compound & space group & case & method & remark & result & experiment \\
\hline
LaScAl2O6 & P4/mmm, tetragonal & - & GW (G0W0 from PBE) & - & calculated E_g 3.59 eV & - \\
SeO & Ama2 & - & r2SCAN+D3(BJ) & - & m_e* 0.27 m_0 & - \\
Co2TaAl & P4/mmm, tetragonal & - & r2SCAN & - & Debye temperature from elastic constants 444.2 K & - \\
HfTiN & P4/nmm, tetragonal & - & HSE06 & - & bulk modulus K 206 GPa & - \\
C4H8N3O4As & P1 & at 1 GPa & rev-vdW-DF2 & doubtful & m_e* 4.49 m_0 & - \\
TiV2NbO8 & C222 & - & r2SCAN & - & electronic DOS in a window of about ±0.4 eV centered on the Fermi energy 0.431 states/eV per atom; degree of spin polarisation around E_F 98.13 %; largest local spin magnetic moment μ_spin 1.478 μB & - \\
Ca3OTe2 & P-3m1, trigonal & - & r2SCAN & doubtful: the cell is unstable against strain in DFT & stiffness matrix element C11 51.03 GPa; stiffness matrix element C12 66.73 GPa; stiffness matrix element C13 32.07 GPa; stiffness matrix element C33 89.57 GPa; stiffness matrix element C44 36.86 GPa & - \\
Ag3AsO4 & R3c & +1% uniaxial strain along [11-20] & MACE-MPA-0 (machine-learned potential) & - & strain-induced change in total energy 0.139 meV atom⁻¹; uniaxial stress (+ tensile, − compressive) 0.288 GPa & - \\
YPt2Sn & P6_3/mmc, hexagonal & +3% strain along the [1-100] axis, no transverse cell relaxation & PBEsol & - & calculated E_g 0.00 eV & - \\
TiRuNiSi3 & Pm, monoclinic & - & MACE-MPA-0 (machine-learned potential) & - & lowest ω_opt(Γ) (< 0 if imaginary) 75.29 cm-1 & - \\
PbMgYTaO6 & F-43m, cubic & - & rMS-RPBEl & - & calculated E_g 3.42 eV & - \\
Y4AsP2Sb & Imma, orthorhombic & Imma ordering, 62% unlike pairs & r2SCAN-L & doubtful: it includes the strain energy of another functional's geometry & configurational energy (Cmmm ordering taken as zero) 18.14 meV atom⁻¹ & - \\
LaYScAlO6 & R3 & -0.8% biaxial strain in the (0001) plane & LDA & - & calculated E_g^dir 4.667 eV & - \\
Y4Ni3Pt & P4/mmm, tetragonal & - & MACE-MPA-0 (machine-learned potential) & - & G_VRH 30.11 GPa; VRH Young's modulus 81.03 GPa; stiffness matrix element C11 126.1 GPa; stiffness matrix element C12 74.37 GPa; stiffness matrix element C13 61.90 GPa; stiffness matrix element C33 139.1 GPa & - \\
KCN & R3m, rhombohedral & P = 20 GPa & RS-DDH & - & calculated E_g 7.05 eV & - \\
SrEu3Mg4 & P4/mmm, tetragonal & - & HISS & - & calculated E_g 0.00 eV & - \\
Mg2SnSiN4 & I-42m, tetragonal & P = 1.5 GPa & HSE06 & - & calculated E_g 2.81 eV & - \\
CoAg2Cu2 & I4/mmm, tetragonal & +2% (001) biaxial strain & mTASK & - & calculated E_g 0.00 eV & - \\
Li3Y3Pd2PtSi3 & Imm2, orthorhombic & - & AM05 & - & calculated E_g^dir 0.752 eV & - \\
NbPt2SSe5 & P3m1, trigonal & - & mBEEF & - & electronic DOS in a window of about ±0.2 eV centered on the Fermi energy 0.350 states/eV per atom & - \\
In3GaP4 & I-42m, tetragonal & - & BEEF-vdW & - & G_VRH 34.69 GPa; VRH Young's modulus 87.59 GPa; stiffness matrix element C11 92.40 GPa; stiffness matrix element C12 45.81 GPa; stiffness matrix element C13 46.02 GPa & - \\
MgC2 & P4_2/mnm, tetragonal & - & r2SCAN+rVV10 & - & cell length a 3.926 Å; lattice constant c 4.899 Å; volumetric mass density 2.126 g/cm^3; mean nearest-neighbor separation 1.549 Å & a = 3.934, c = 5.021 Å (powder, diffraction), density = 2.1 g/cm³ (tetragonal) \\
wolframite-type GaTaO4 & - & -2% (010) biaxial strain & HSE06 & - & calculated E_g 5.27 eV & unstrained GaTaO4 (P2/c): band gap = 4.61 eV (powder, diffuse reflectance) \\
W & - & -1.5% [111] uniaxial strain & EAM (force field) & - & strain-induced change in total energy 5.189 meV atom⁻¹; uniaxial stress (+ tensile, − compressive) -8.599 GPa & - \\